Calculated properties

Within r2SCAN meta-GGA, Cu$_3$AsSe$_2$S$_2$ [#5] is found to have a magnetic moment of 0.00 Bohr magnetons per atom.

Within isotropic Eliashberg theory in r²SCAN, Cs$_2$Th$_3$Te$_6$ [#12] is found to have a superconducting critical temperature T$_c$ (isotropic Migdal–Eliashberg, r2SCAN) of 3.0 K.

The (11$\bar{2}$0) face of CaZnSeS [#156] was studied in r2SCAN meta-GGA, where its E$_{vac}$ − E$_{VBM}$ equals 4.89 eV.

Within HSE06 hybrid DFT, BiAsS$_3$ [#62] is found to have a calculated min. direct gap of 1.18 eV.

Rb$_2$Cd$_2$Si$_2$O$_7$ [#162] was studied in HSE06, with r²SCAN's spin-orbit correction, where its calculated energy gap of the photodiode's absorbing layer equals 4.34 eV.

Sc$_4$GaS$_3$ [#65] was studied in r2SCAN meta-GGA, where its volumetric mass density equals 3.87 g/cm3, its energy relative to competing phases equals 43 meV/atom, its energy of cohesion equals 5.21 eV atom⁻¹ and its density of states at the Fermi level equals 0.40 per eV per atom.

Zn$_3$WN$_4$ [#31] was studied in r2SCAN meta-GGA, where its lattice thermal conductivity κ$_a$ at 300 K from r2SCAN BTE calculations equals 36.89 W m⁻¹ K⁻¹, its lattice thermal conductivity along the b axis at 300 K (BTE, r2SCAN) equals 33.15 W m⁻¹ K⁻¹, its phonon thermal conductivity along the c axis at 300 K from r2SCAN Boltzmann transport calculations equals 41.30 W m⁻¹ K⁻¹, its phonon MFP at 50% of cumulative κ$_L$ at 300 K from the Boltzmann transport equation with r2SCAN equals 213.3 nm, its lattice contribution to the thermal conductivity at 300 K (directional average, single isotope per element, r2SCAN + BTE) equals 42.02 W m⁻¹ K⁻¹ and its proportion of heat-carrying phonon scattering due to four-phonon interactions in an r2SCAN BTE calculation at 300 K equals 8.2 %.

Within Meep, on r²SCAN, Ho$_6$HgS$_4$ [#63] is found to have an extinction ratio of the wire grid at 365 nm of 13.1 dB and a pass-axis transmittance of the wire grid at 365 nm of 62 %.

lithium niobate-type MgTiO$_3$ was studied in HSE06 hybrid DFT, where its calculated energy band gap equals 5.12 eV. In experiments on MgTiO3 (geikielite, R-3), the band gap is 3.7 eV.

Within r2SCAN meta-GGA, Sc2Ga2S [R-3m] is found to have a volume per atom of 20.2 Å³/atom.

Within r²SCAN+U with the gap of HSE06, with independent particles, LiLa2MoO6 [P21/c] is found to have a k$_{film}$(365 nm) of 0.01 and a thin-film refractive index (n) at λ = 365 nm of 2.59.

AgTiF$_6$ [#2] (start: r²SCAN) was studied in G0W0@r²SCAN, where its E$_g$ (G0W0/r2SCAN) equals 3.52 eV, its spin-conserving E$_g$^dir (G0W0/r²SCAN) equals 3.53 eV, its CBM exchange splitting ΔE$_{ex}$ (G₀W₀/r²SCAN) equals 0.00 eV and its spin splitting ΔE$_{VBM}$ (G₀W₀/r²SCAN) equals 0.00 eV.

laurionite-type Pb(OH)I was studied in G0W0@r²SCAN, where its electron energy at the onset of rapid impact ionization from G0W0 equals 6.74 eV, its calculated G0W0 quasiparticle gap used in the ionisation rate calculation equals 4.37 eV, its G0W0 onset energy for rapid impact ionization by hot holes equals 7.3 eV and its one-shot GW lifetime of electrons 15 eV above the bottom of the conduction band equals 0.71 fs.

Y3ScS6 [P21/m] was studied in r²SCAN+rVV10, where its volume per atom equals 22.0 Å³/atom.

Within Boltzmann equation in the hybrid HSE06, Ga2GeSe [I-42d] is found to have a ratio of coherences' conductivity κ$_C$ to total lattice thermal conductivity at 300 K (Boltzmann equation, HSE06) of 2.09 %, a κ$_{ph}$ anisotropy ratio (max/min, 300 K, HSE06-BTE) of 1.02, a smallest principal value of the HSE06 BTE lattice thermal conductivity tensor at 300 K of 8.99 W m⁻¹ K⁻¹, a phonon ⟨Γ/ω⟩ at 300 K (HSE06, BTE) of 1.26 %, an orientationally averaged κ$_{ph}$ at T = 300 K from the BTE with HSE06 force constants of 9.11 W m⁻¹ K⁻¹ and a directionally averaged HSE06 κ$_L$ at 300 K with 20 nm grains of 2.57 W m⁻¹ K⁻¹.

Within r²SCAN+rVV10, without spin-orbit coupling, over all directions, Li2TiCl6 [P-31m] is found to have an electron effective mass of 7.09 mₑ.

Zr$_3$RuO [#63] was studied in r2SCAN meta-GGA, where its E$_f$ equals -1.43 eV atom⁻¹.

CoGa$_2$O$_4$ [#227] (temperature: 300) was studied in Boltzmann equation in r²SCAN+U, where its average frequency-normalised phonon broadening at 300 K from r2SCAN+U Boltzmann transport calculations equals 1.54 % and its coherence fraction κ$_C$/κ$_L$ at 300 K (r2SCAN+U, BTE) equals 3.34 %.

Within AMSET without the carriers' screening of phonons (r²SCAN's bands fitted to HSE06's, with spin-orbit coupling), Ca2Ni3O8 [C2/m] is found to have an electron mobility at 600 K (AMSET) of 3 cm²/(V s), a peak n-type thermoelectric power factor S²σ at 600 K from AMSET of 7.2 μW/(cm K²), a Seebeck coefficient calculated with AMSET at 600 K and an electron concentration of 10¹⁹ cm⁻³ of -529 uV/K, a zT_max (n-type, 600 K, assumed κ$_{lat}$) of 0.38, an AMSET electron mobility along the second-best axis at 600 K of 3 cm²/(V s) and an inverse electron lifetime due to polar phonons in the impurity-free crystal at 600 K of 220.0 per ps.

The (110) surface of CaY2Ge4O12 [P4/nbm] was studied in r²SCAN+rVV10, where its surface energy σ equals 1.33 J/m^2.

K$_2$Pd$_3$Se$_4$ [#70] was studied in r²SCAN+rVV10, where its r2SCAN-BTE phonon thermal conductivity at 300 K, maximised over all directions equals 1.50 W m⁻¹ K⁻¹.

ScPd$_2$Al$_3$ [#191] was studied in r2SCAN meta-GGA, where its rigidity modulus equals 72 GPa and its Young's modulus of elasticity equals 183 GPa.

Sn$_7$SiO$_{16}$ [#71] was studied in Boltzmann equation in r²SCAN, where its wave-like tunneling fraction of the lattice thermal conductivity at 300 K from the Boltzmann transport equation with r2SCAN equals 4.00 %, its lattice thermal conductivity anisotropy ratio κ$_{max}$/κ$_{min}$ at 300 K (BTE, r2SCAN) equals 1.17, its minimum principal component of κ$_{ph}$(300 K) from the BTE at the r²SCAN level equals 15.40 W m⁻¹ K⁻¹, its mean phonon Γ/ω at 300 K (r2SCAN BTE) equals 1.40 % and its κ$_l$,avg (300 K, phonon BTE, r2SCAN) equals 16.58 W m⁻¹ K⁻¹.

A15 V$_3$Pt was studied in G0W0@r²SCAN, where its G0W0 electron lifetime at 2 eV equals 4.0 fs, its G₀W₀ IMFP for 2 eV electrons equals 0.7 nm, its G₀W₀ IMFP for 5 eV electrons equals 0.6 nm, its inelastic lifetime τ of 2 eV holes in the G0W0 approximation equals 4.2 fs and its hot-hole inelastic mean free path λ$_h$ at 2 eV from one-shot GW equals 0.8 nm.

Cd$_4$TeS$_3$ [#215] (wavelength: 670, thickness: 2500, diameter: 30, bias: 5, gap: HSE06, bands: semilocal) was studied in a photodiode's simulation (drift-diffusion, with HSE06's gap and AMSET on r²SCAN's bands), where its photodiode 3 dB bandwidth equals 10.31 GHz, its QE (λ = 670 nm) equals 100 %, its bandwidth-efficiency product (BEP) equals 10.31 GHz and its saturation photocurrent per unit area equals 746.3 A/cm².

NaAlF4 [Cmcm] was studied in DD-RSH-CAM, where its calculated energy band gap equals 14.40 eV.

Within DFT (PBEsol), Zr$_5$GeSb$_3$ [#193] is found to have a magnetic moment of 0.00 Bohr magnetons per atom.

Si$_2$TeS$_2$ [#9] was studied in r²SCAN+rVV10, where its magnetic moment equals 0.00 Bohr magnetons per atom.

CuAl2-type Mo$_2$B was studied in r2SCAN meta-GGA, where its magnetic moment equals 0.00 Bohr magnetons per atom.

Within r2SCAN meta-GGA, HfGeO$_4$ [#88] is found to have a volume per atom of 10.3 Å³/atom. Experiment gives HfGeO4 (I41/a) a volume of 10.34 Å³/atom (diffraction).

BiMoSbO$_6$ [#5] was studied in HSE06 hybrid DFT, where its volume per atom equals 14.7 Å³/atom.

LaCoN$_3$ [#12] was studied in Boltzmann equation in the hybrid HSE06, where its ratio of coherences' conductivity κ$_C$ to total lattice thermal conductivity at 300 K (Boltzmann equation, HSE06) equals 8.76 %, its κ$_{ph}$ anisotropy ratio (max/min, 300 K, HSE06-BTE) equals 1.82, its smallest principal value of the HSE06 BTE lattice thermal conductivity tensor at 300 K equals 1.88 W m⁻¹ K⁻¹, its phonon ⟨Γ/ω⟩ at 300 K (HSE06, BTE) equals 4.37 % and its average lattice thermal conductivity at 300 K (HSE06) equals 2.41 W m⁻¹ K⁻¹.